First-principles data

According to DFT (r2SCAN), rhombohedral Ta₄C₃ (space group R3m, rhombohedral) (remark: −1.94 eV on another face) has an adsorption energy of F by r2SCAN of -2.37 eV.

At the r²SCANh level, trigonal MoZn₃₅O₃₆ (space group P3m1, trigonal) (remark: the magnetic order is undecided) shows a magnetic moment of 0.0 μB per atom.

According to RPBE, Ir3Se8 (space group R-3) has an adsorption energy of H by RPBE of -0.744 eV, an adsorption energy of CO by RPBE of -1.54 eV and an adsorption energy of H less that of CO by RPBE of 0.80 eV.

According to DFT (r2SCAN), the hexagonal Al₅Co₂(11-20) surface (space group P6₃/mmc, hexagonal) (non-spin-polarized) has a work function of 4.3 eV.

According to hybrid DFT (HSE06), trigonal FeAs₂O₆ (space group P-31m, trigonal) has a magnetic moment of 0.0 μB per atom.

At the r²SCAN+rVV10 level, monoclinic ZrCd₃Ag₈Ge₄Te₁₂Se₄ (space group Cm, monoclinic) shows a formation energy of -0.2 eV per atom.

At the hybrid DFT (HSE06) level, rhombohedral SrBa₂TeO₆ (space group R-3, rhombohedral) shows a volume of 16 Å³ per atom.

At the DFT (r2SCAN) level, rhombohedral Ga₄CdSb₄Se (space group R3m, rhombohedral) shows a formation energy of -0.3 eV per atom.

According to DFT (r2SCAN), tetragonal Al₂Zn₅S₈ (space group I-4m2, tetragonal) has a volume of 20 Å³ per atom.

At the DFT-PBEsol level, monoclinic Zr₅MgN₆ (space group C2/m, monoclinic) shows a volume of 12 Å³ per atom.

At the DD-RSH-CAM with spin-orbit coupling level, chalcopyrite cadmium germanium diphosphide (space group I-42d, tetragonal) shows a calculated band gap of 1.7 eV. In the lab, CdGeP2 (I-42d) shows a band gap of 1.72 eV.

At the hybrid DFT (HSE06) level, orthorhombic Zn₂HgTe₃ (space group Imm2, orthorhombic) shows a calculated band gap of 1.4 eV.